DFT results

Tl8TeS7O24F8 [Cm]; DFT-HSE06; mean atomic volume: 18 Å³ per atom
Si2Se [Cmcm]; r2SCAN+rVV10; ρ_calc: 3.28 g/cm3; energy relative to competing phases: 53 meV per atom; cohesive energy per atom: 4.31 eV/atom
antiperovskite Ca3GeN; DFT-r2SCAN; ΔE_f: -0.9 eV/atom
SrLaScTiO6 [Pc], no spin; DFT-r2SCAN; modulus of rigidity (G): 92.4 GPa; Young's modulus: 236 GPa
AgMg2AlSe4 [Pmn21]; r2SCAN+rVV10; compression modulus: 55 GPa
aluminum tantalate [P2/c]; DFT-HSE06; ΔE_f: -3.0 eV/atom
Hf2Ta2C3 [R-3m], (10-17) surface; DFT-r2SCAN (remark: on (10−17), with the saddle 0.61 eV below the gas); E_a(H2O(g) dissociative adsorption, r2SCAN): 0.00 eV
TlB15As8P8(001) surface [C2]; DFT-r2SCAN (remark: may be polar); surface energy: 1.2 J/m2
BiMgScSe4 [P2/m]; the study of doping limits (r2SCAN+rVV10, against HSE06's band edges); n-type doping limit (E_CBM − E_F): 0.91 eV; p-type pinning level E_pin − E_VBM: 0.09 eV; larger of the n-type and p-type doping limits: 0.91 eV
La4Rh3Si [Pmm2], neutral La vacancy, La-rich; DFT-r2SCAN; formation energy: 1.5 eV
K6HgS4 [P63mc]; r2SCAN+rVV10; mean atomic volume: 30 Å³ per atom [measured: volume = 29.95 Å³/atom (diffraction)]
cadmium orthovanadate [Cmce]; DFT-HSE06; computed min. direct gap: 4.43 eV
Tm2Pd3In(11-20) surface [P-3m1]; RPBE; H adsorption energy (RPBE): -0.35 eV
MgZr3Ni8 [R3m]; DFT-r2SCAN; net magnetization: 0.0 Bohr magnetons per atom
Th2ScGa2(201) surface [P4/mbm]; DFT-r2SCAN; surface energy: 1.3 J/m2
Sr2SmSbO6 [P21/c]; DFT-r2SCAN (remark: 4f levels left out); computed min. direct gap: 4.74 eV